Simulation summary

Measurements on Cs3AuO (P63/mmc) find a volume of 37.49 Å³/atom (diffraction). r2SCAN+rVV10 gives Cs3AuO (space group P63/mmc) a volume of 36 Å³/atom.